DFT results

We ran vdW-DF2 on the (110) surface of BNbO4 [F-43m] (8.1 Å film) and found that its E_vac − E_CBM is 6.0 eV.
We ran DFT-PBEsol on the neutral point defect Pt(Co) (next to 6 Co and 6 Ni) in Co-Pt-Ni compound Co2PtNi3 [C2/m, monoclinic] (36-atom cell) and found that its average outward relaxation of the first-neighbor shell around the defect is 0.061 angstrom and its largest atomic shift in the host crystal is 0.065 angstrom.
We ran HSEsol on the (1 0 0) surface of Ba-Ni-Ga compound BaNi2Ga2 [I4/mmm, tetragonal] (6.2 Å film) and found that its D(E) averaged from about 0.2 eV below to about 0.2 eV above EF is 0.551 states/eV per atom.
When cesium zinc bromide (CsZnBr3) [C2/m, monoclinic] is calculated with PET-MAD-S 1.6 (machine-learned potential) (remark: without LO-TO splitting), the highest Γ-point phonon frequency is 244 cm⁻¹.
When BaGeAs2 [I-42d, tetragonal] is calculated with DFT-r2SCAN, the harmonic mean of the directional hole effective masses is 0.271 m0, the GH is 20.03 GPa, the Hill Young's modulus EH is 52.13 GPa, the stiffness matrix element C11 is 94.83 GPa, the stiffness matrix element C12 is 44.94 GPa and the stiffness matrix element C13 is 26.55 GPa.
When tin oxide (SnO2) [P6222, hexagonal] is calculated with DFT-HSE06, the cell volume per atom is 23 Å3/atom. Experiment gives SnO2 (P42/mnm) a volume of 11.92 Å³/atom (diffraction).
We ran DFT (LDA) on the neutral point defect C(i) in titanium gallium carbide (Ti8GaC4) [I4/m, tetragonal] (26-atom cell) and found that its D(E) averaged from about 0.4 eV below to about 0.4 eV above EF is 0.565 states/eV per atom.
We ran DFT-HSE06 on the point defect Bi(Co) in cobalt carbide (Co2C) [Pnnm, orthorhombic] (1 in 16) (remark: doubtful: the cell isn't fully relaxed) and found that its D(E) averaged from about 0.4 eV below to about 0.4 eV above EF is 0.459 states/eV per atom.
When the (0 0 1) surface of Mg-Hf-Ir compound MgHf5Ir6 [Immm, orthorhombic] (6.5 Å film) is calculated with DFT-PBEsol (remark: doubtful), the D(E) averaged from about 0.2 eV below to about 0.2 eV above EF is 0.697 states/eV per atom.
We ran vdW-DF3-opt1 on the point defect Sn(Se) (site 2 of 3) in zirconium selenide (ZrSe3) [P21/m, monoclinic] (1 in 24) (remark: doubtful: it includes the strain energy of another functional's geometry) and found that its ΔE_sub is 0.3 eV.
When the (11-20) surface of tantalum germanide (Ta10Ge7) [P-31m, trigonal] (7.7 Å film) is calculated with DFT-PBEsol, the D(E) averaged from about 0.2 eV below to about 0.2 eV above EF is 0.525 states/eV per atom.
We ran DFT-r2SCAN on gold indium tin antimonide (Au4In3Sn3Sb2) [Cm, monoclinic] and found that its D(E) averaged from about 0.4 eV below to about 0.4 eV above EF is 0.378 states/eV per atom.
We ran PET-MAD-S 1.6 (machine-learned potential) on Au4Cu2Zn3 [C2/m] and found that its formation energy from the elements is -0.2 eV/atom.
We ran SG4 on the neutral point defect Xe(i) in CsCl-type YbIn (32-atom cell, from the pure elements) (remark: doubtful: it includes the strain energy of another functional's geometry) and found that its formation enthalpy is 5.6 eV.
We ran mBEEF on P substituting for As (site 2 of 5) in BeAs2 [C2/c] (1 in 16) and found that its ΔE_sub is 0.0 eV.
When scandium aluminum indium telluride (Sc2AlIn3Te8) [C2/m, monoclinic] is calculated with BEEF-vdW (remark: doubtful: it includes the strain energy of another functional's geometry), the excess enthalpy over a mechanical mixture of Imma ScIn2Te4 and Imma ScAl2Te4 is -5.592 meV atom⁻¹.
We ran PET-MAD-S 1.6 (machine-learned potential) on barium aluminum gallium selenide (BaAlGaSe4) [Ama2, orthorhombic] and found that its cell volume per atom is 29 Å3/atom.
When the (10-11) surface of Ca-Pb compound Ca5Pb3 [P63/mcm, hexagonal] (5.2 Å film) is calculated with DFT-r2SCAN, the surface formation energy is 0.6 J m-2.
When a neutral Cu vacancy (4-fold site) in CsCuBr3 [I4/mmm] (30-atom cell) is calculated with HISS (remark: doubtful: the moment doesn't fit the electron count, so bands are partly filled on this k-mesh), the computed widest band gap in the vicinity of the Fermi level is 2.331 eV, the computed highest occupied to lowest unoccupied eigenvalue gap is 0.000 eV, the total magnetization of the cell is 3.5 μB and the maximum local spin moment is 0.507 μB. When undoped CsCuBr3 (orthorhombic, face-sharing octahedral dimers, C2221) is measured, the band gap is 1.8 eV (powder, 300 K, diffuse reflectance UV-Vis).
We ran PET-OMAD-S+D3(BJ) (machine-learned potential) on a 2D slab of zirconium tin selenide (ZrSnSe4) [P21/m, monoclinic] (2 layers) and found that its cleavage energy Ecl is 0.7 J m-2.
When the point defect B(C) in chromium carbide (Cr23C6) [Fm-3m, cubic] (1 in 6) is calculated with DFT-HSE06, the D(E) averaged from about 0.4 eV below to about 0.4 eV above EF is 0.506 states/eV per atom.
We ran PET-OMat-S (machine-learned potential) on the neutral point defect V(Ga) (next to 1 In and 3 S) in InGa3Se2S2 [P-3m1, trigonal] (48-atom cell, from the pure elements) (remark: doubtful: it includes the strain energy of another functional's geometry) and found that its formation enthalpy is 2.1 eV.
We ran DFT-PBEsol on the (1 0 0) surface of Ag-In-Sn compound Ag2In3Sn2 [C2/m, monoclinic] (8.3 Å film) (remark: doubtful: the cells may differ in a second way, such as a distortion that only some of them made, so their differences needn't come from the stated change) and found that its surface formation energy is 0.5 J m-2.
When manganese cadmium aluminum oxide (MnCdAl4O8) [F-43m, cubic] is calculated with DFT-r2SCAN, the cell volume per atom is 10 Å3/atom.
We ran r2SCAN+SOC on the point defect Cd(Ag) in Au-Ag-Bi compound Au3Ag2Bi3 [P63/mcm, hexagonal] (1 in 8) (remark: doubtful: it includes the strain energy of another functional's geometry) and found that its ΔE_sub is -0.2 eV.
We ran vdW-DF3-opt2 on the (0 1 0) surface of scandium titanium ruthenium silicide (Sc2TiRu3Si3) [Amm2, orthorhombic] (17.4 Å film) (remark: doubtful: it includes the strain energy of another functional's geometry) and found that its surface formation energy is 2.4 J m-2.
We ran DFT-r2SCAN on the Co-Ni compound Co3Ni2 [R-3m, rhombohedral] and found that its cell volume per atom is 11 Å3/atom.
When Zn4Hg4TeSSe6 [Pm, monoclinic] is calculated with MACE-MPA-0 (machine-learned potential), the cell volume per atom is 27 Å3/atom.
When a 2D slab of Sr2FeO3Br [P4/nmm, tetragonal] (2 layers) is calculated with r2SCAN+D3(BJ), the mean distance to the closest neighbouring atom is 2.271 angstrom, the distance between the outermost atomic planes is 27.92 angstrom and the average layer spacing d_avg is 15.22 angstrom.
We ran DFT-PBEsol on the neutral point defect Ga(P) (site 1 of 3) in In5GaP3As3 [Cm, monoclinic] (36-atom cell, from the pure elements) (remark: doubtful) and found that its formation enthalpy is 1.9 eV.
When the point defect Mo(Ni) in palladium nickel germanide (PdNiGe) [P4/nmm, tetragonal] (1 in 8) is calculated with r2SCAN+rVV10, the D(E) averaged from about 0.4 eV below to about 0.4 eV above EF is 0.430 states/eV per atom.
When the (1 1 0) surface of Pt-Au-Ag compound PtAu5Ag4 [P4/mmm, tetragonal] (8.1 Å film) is calculated with DFT-HSE06, the work function is 4.6 eV.